Computed values

Crystal	Symmetry	Theory	Cell volume per atom [Å³/atom]	measured
Cd2Mg2S3Se	Pmmm, #47	HSE03	19.9	-
CuGeP2	I-42d, #122	PET-OMAD-S (machine-learned potential)	18.3	-
InPdSr	Pnma, #62	SevenNet-l3i5 (machine-learned potential)	25.7	-
ErGeTi	P4/nmm, #129	optPBE-vdW	21.4	volume 20.07 Å³/atom (diffraction)